wurtzite cadmium telluride, bromine on the tellurium site, substituted fraction x = 1/18 | PET-MAD-S 1.6 (machine-learned potential) | substitution energy E_sub -0.25 eV
Cl6Mg2Zn (No. 12), atomically thin sheet, 2-layer slab | PBE+D3(BJ) (remark: doubtful) | orientationally averaged effective hole mass (harmonic average) 2.501 m₀
silver copper sulfide(100) surface (No. 63), slab thickness = 5.8 Å | DFT (PBEsol) | conduction band minimum below the vacuum level 3.81 eV
LiO6SbSn2 (No. 146) | DFT (PBE) | static relative permittivity 33.9
scandium(III) telluride (No. 166), atomically thin sheet, 3-layer slab | PBE+D3(BJ) | conduction band minimum below the vacuum level 4.88 eV
Ge5STe4 (Cm), (010) surface, 4.1 Å film | DFT (PBEsol) | avg. NN distance rNN 2.653 angstrom | film thickness (nucleus to nucleus) 2.391 angstrom | separation of the closest pair of atoms 2.397 angstrom
AgCuAl6 (Pmmm), Pd substituting for Cu, 1 in 4 | vdW-DF (remark: doubtful: it includes the strain energy of another functional's geometry) | substitution energy E_sub -1.19 eV
Ga2InP3(010) surface (No. 44), slab thickness = 17.7 Å | PET-OMAD-S (machine-learned potential) | surface formation energy 0.83 J m-2
SnGe2Si5 (Cm) | DFT (PBEsol) (remark: doubtful: the gap is so narrow that the bands may be inverted) | average electron effective mass 0.27 m₀
SnGeSeTe (Cm) | DFT (PBE) (remark: doubtful: the gap is so narrow that the bands may be crossed or inverted) | calculated energy gap 0.06 eV
MoN2Ti(10-10) surface (No. 164), slab thickness = 7.4 Å | DFT-LDA | work function 4.25 eV
LaZrBr2 (R3m), sheet, 3 layers | vdW-DF-C09 | electronic density of states near the Fermi level (within about 0.2 eV) 1.134 states/eV per atom
Ga2AlAs3 (Imm2), (010) surface, 12.2 Å film | DFT (PBE) | avg. NN distance rNN 2.478 angstrom | film thickness (nucleus to nucleus) 10.64 angstrom | separation of the closest pair of atoms 2.465 angstrom
Al2AsIn2P3 (No. 38) | r2SCAN meta-GGA | orientationally averaged effective hole mass (harmonic average) 0.265 m₀ | max. Γ phonon freq. (computed cell) 411.8 cm⁻¹
B32 CdLi(111) surface, slab thickness = 3.8 Å | DFT (PBEsol) | work function 3.63 eV
MoSSe (Cm), sheet, 2 layers | HSE06@PBE (remark: doubtful) | ionization potential 5.14 eV
Pb2SeTe (No. 166) | DFT (PBEsol) | cell length a 4.436 angstrom | lattice parameter c 21.84 angstrom
zinc blende ZnTe | bond-order (force field) | mean atomic volume 27.4 Å³ per atom [expt.: volume = 28.22 Å³/atom (diffraction)]
CGe2Si (No. 160), phosphorus on the silicon site, substituted fraction x = 1/7 | DFT-LDA | electronic density of states near the Fermi level (within about 0.4 eV) 0.170 states/eV per atom
silicon diselenide (No. 152) | DFT (PBEsol) | static relative permittivity 11.4
Al2NbNi(100) surface (No. 119), slab thickness = 3.8 Å | r2SCAN meta-GGA (remark: doubtful: it includes the strain energy of another functional's geometry) | surface formation energy 1.83 J m-2
CNb2S (No. 44) | DFT (PBE) | cell length a 3.065 angstrom | cell length b 3.182 angstrom | lattice parameter c 11.11 angstrom | ρ 7.045 g/cc | avg. NN distance rNN 2.344 angstrom | separation of the closest pair of atoms 2.279 angstrom
BiSb3SeTe5 (No. 8) | PET-MAD-S 1.6+D3(BJ) (machine-learned potential) | mean atomic volume 32.4 Å³ per atom
ilmenite zinc metastannate(0001) surface, slab thickness = 4.7 Å | SevenNet-l3i5 (machine-learned potential) | surface formation energy 0.32 J m-2
AlBNSb (R3m), neutral Sb vacancy, 28-atom cell | DFT (PBE) | electronic density of states near the Fermi level (within about 0.4 eV) 0.110 states/eV per atom
Hf2ZrTiS8, neutral S vacancy (next to 1 Hf and 2 Ti) in a sheet, 36-atom cell | DFT (PBEsol) (remark: doubtful: the moment doesn't fit the electron count, so bands are partly filled on this k-mesh) | net spin magnetic moment per cell 1.117 μ_B | highest spin moment of any atom 0.376 μ_B
Al4P3As (R3m), (11-20) surface, 7.9 Å film | DFT (PBE) | ionization potential 5.63 eV
GeSi2Sn(11-20) surface (No. 156), hydrogen-terminated film, 8.1 Å thick | DFT-LDA | ionization potential 4.80 eV
HfS2Se2Te2Zr2 (No. 5) | vdW-DF-cx (remark: doubtful: it includes the strain energy of another functional's geometry) | E_form -1.29 eV/atom
Al3CuTi2(010) surface (No. 8), slab thickness = 3.8 Å | DFT (PBE) | avg. NN distance rNN 2.527 angstrom | film thickness (nucleus to nucleus) 2.560 angstrom | separation of the closest pair of atoms 2.398 angstrom
Al3In (No. 139) | DFT (PBE) | electronic density of states near the Fermi level (within about 0.4 eV) 0.438 states/eV per atom | mixing enthalpy (reference states: In and Al, both in space group I4/mmm) 162.5 meV atom⁻¹
FeB-type hafnium monosilicide (No. 62) | DFT (PBEsol) | cell length a 6.840 angstrom | cell length b 3.766 angstrom | lattice parameter c 5.210 angstrom | ρ 10.22 g/cc | avg. NN distance rNN 2.573 angstrom | separation of the closest pair of atoms 2.456 angstrom [expt.: a = 6.889, b = 3.772, c = 5.223 Å (diffraction, on the paper's own axes), density = 10.27 g/cm³ (FeB type)]